Computed values

Cd$_4$HgS$_4$Se (space group P1), antimony-on-sulfur substitution (site 4 of 4), 1 in 16
functional: r²SCAN
remark: doubtful: the moment doesn't fit the electron count, so bands are partly filled on this k-mesh
net spin magnetization integrated over the cell: 0.667 μ_B
highest spin magnetic moment among all atomic sites: 0.160 μ_B

Hf$_3$Ru$_4$Al (space group R$\bar{3}$m), neutral ruthenium vacancy (8-fold site), 32-atom cell
functional: GGA-PBEsol
electronic density of states near the Fermi level (within about 0.4 eV): 0.396 states/eV per atom

Rb2MnI6 (space group Fm-3m), (111) surface, 12.8 Å film
functional: HSE
computed band gap E$_g$: 0.2 eV

TiPtO$_4$ (space group I4$_1$md)
functional: LDA
computed largest E$_g$ near the Fermi energy: 0.488 eV
computed gap between the highest occupied and lowest unoccupied levels: 0.488 eV

Mg$_3$La$_4$Co$_2$ (space group P2/m), neutral magnesium vacancy (10-fold site), 36-atom cell
functional: HSE
electronic density of states near the Fermi level (within about 0.4 eV): 0.701 states/eV per atom

Cd$_4$HgZn$_3$Se$_8$ (space group Cm), neutral cadmium vacancy (site 4 of 4), 32-atom cell
functional: r²SCAN
mean radial displacement of the defect's first coordination shell (positive outward): -0.191 angstrom
maximum change in position of a host atom: 0.217 angstrom

NbTeBr$_3$ (space group P2/c), arsenic-on-tellurium substitution, 1 in 8
functional: HSE06+D3(BJ)
substitutional energy: 0.9 eV

InSn (space group P$\bar{6}$m2)
functional: r²SCAN
remark: doubtful
electronic density of states near the Fermi level (within about 0.4 eV): 0.464 states/eV per atom

NaTlCdTe$_2$ (space group C2/m), indium-on-cadmium substitution, 1 in 6
functional: r²SCAN
length of lattice vector a: 18.07 angstrom
lattice parameter b: 4.907 angstrom
unit cell dimension c: 8.821 angstrom
average distance from the dopant site to its 4 nearest neighbors: 3.001 angstrom
change in average atomic volume: 0.490 %

YSiO(11$\bar{2}$0) surface (space group R$\bar{3}$m), 7.5 Å film
functional: EV93
remark: doubtful: the gap is so narrow that the bands may be crossed or inverted
computed smallest valence-to-conduction band gap at the same k-point: 0.120 eV

AgCu3 (space group P4/nmm), (001) surface, 13.7 Å film
functional: LDA
remark: doubtful: it includes the strain energy of another functional's geometry
E$_{surf}$: 1.4 J/m^2

alpha-quartz GeO2 (space group P3121), Te substituting for Ge, 1 in 9
functional: AM05
remark: doubtful: it includes the strain energy of another functional's geometry
substitutional energy: 3.0 eV

Mo$_4$SSe$_4$Te$_3$ (space group Cm), neutral molybdenum on the tellurium site (site 1 of 3), 24-atom cell, from the pure elements
functional: r²SCAN
remark: doubtful: it includes the strain energy of another functional's geometry
energy of formation: 3.9 eV

L10 CoPt (space group P4/mmm), manganese-on-cobalt substitution, 12.5% Mn
functional: GGA-PBEsol
electronic density of states near the Fermi level (within about 0.4 eV): 1.171 states/eV per atom
spin polarization near the Fermi level: -45.44 %
net spin magnetization integrated over the cell: 19.38 μ_B
highest spin magnetic moment among all atomic sites: 3.420 μ_B

InAl2P2Sb (space group Imm2)
functional: GGA-PBEsol
heat of formation: -0.3 eV per atom

sinoite (Si$_2$N$_2$O), selenium-on-oxygen substitution, 1 in 12
functional: MS1
remark: doubtful: it includes the strain energy of another functional's geometry
substitutional energy: 4.9 eV

SiP (space group R3m), atomically thin sheet, 1 layer
functional: r²SCAN
ionisation energy: 6.2 eV

BiTeO$_4$ (space group Cc), neutral tellurium on the bismuth site (8-fold site), 24-atom cell
functional: HSE
computed largest E$_g$ near the Fermi energy: 1.971 eV
computed gap between the highest occupied and lowest unoccupied levels: 0.000 eV

Sc2Te3 (space group P21/m), (010) surface, 8.1 Å film
functional: r²SCAN
conduction band minimum below the vacuum level: 4.4 eV

MgVF$_6$ (space group R$\bar{3}$), neutral vanadium on the magnesium site, 32-atom cell
functional: r²SCAN
spin polarization near the Fermi level: 100 %
net spin magnetization integrated over the cell: 7 μ_B
highest spin magnetic moment among all atomic sites: 1.566 μ_B

Co$_8$Al(110) surface (space group I4/mmm), 10.5 Å film
functional: BLYP
electronic density of states near the Fermi level (within about 0.2 eV): 1.279 states/eV per atom
spin polarization near the Fermi level: -70.16 %
highest spin magnetic moment among all atomic sites: 1.698 μ_B

MnCoSn$_4$(100) surface (space group I422), 6.4 Å film
functional: PBEsol+DMFT
max. long-lived d moment (PM state): 3.082 μ_B
largest equal-time local magnetic moment of any d shell: 3.301 μ_B

LiNbIrAl (space group F$\bar{4}$3m)
functional: MACE-MPA-0+D3(BJ) (machine-learned potential)
remark: without LO-TO splitting
top zone-centre optical mode: 468 cm⁻¹

Al$_4$PAs$_3$ (space group R3m), neutral phosphorus on the arsenic site (site 1 of 3), 32-atom cell
functional: r²SCAN
computed largest E$_g$ near the Fermi energy: 1.712 eV
computed gap between the highest occupied and lowest unoccupied levels: 1.712 eV

BaPdCl$_4$(010) surface (space group Pbcn), 12.4 Å film
functional: HISS
computed band gap E$_g$: 4.0 eV

IrZn$_{15}$ (space group P$\bar{6}$m2), cadmium-on-zinc substitution (site 1 of 5), 1 in 45
functional: PET-OMAD-S (machine-learned potential)
substitutional energy: 0.3 eV

LaY$_2$AlC (space group P4/mmm), neutral carbon vacancy, 40-atom cell
functional: r²SCAN
mean radial displacement of the defect's first coordination shell (positive outward): 0.075 angstrom
maximum change in position of a host atom: 0.081 angstrom

Sr5Bi2O2 (space group P4/mmm)
functional: GGA-PBEsol
heat of formation: -1.8 eV per atom

Bi2Sb4Se3Te6 (space group P3m1), Ti substituting for Bi (next to 6 Te), 1 in 6
functional: PET-OMat-S+D3(BJ) (machine-learned potential)
substitutional energy: -0.9 eV

ZrSnS$_4$, neutral tin on the zirconium site in a sheet, 36-atom cell
functional: GGA-PBEsol
conduction band minimum below the vacuum level: 5.5 eV

FrCuO (space group Cmcm), (100) surface, 15.2 Å film
functional: HISS+SOC
computed band gap E$_g$: 2.0 eV

β-B$_3$Si, platinum-on-boron substitution (site 2 of 4), 1 in 24
functional: r2SCAN+rVV10
computed largest E$_g$ near the Fermi energy: 0.418 eV
computed gap between the highest occupied and lowest unoccupied levels: 0.000 eV
experiment: undoped B3Si (Imma): band gap = 2.0 eV (diffuse reflectance)